DFT results

When HfH2 (I4/mmm) is measured, the volume is 8.79 Å³/atom (diffraction). GGA-PBEsol gives epsilon-hafnium dihydride a volume of 8.5 Å³ per atom.

GGA-PBEsol gives VAu₄O₄ (I4̄) (lattice parameters set to Ag₄VO₄ values) a calculated band gap of 0.00 eV.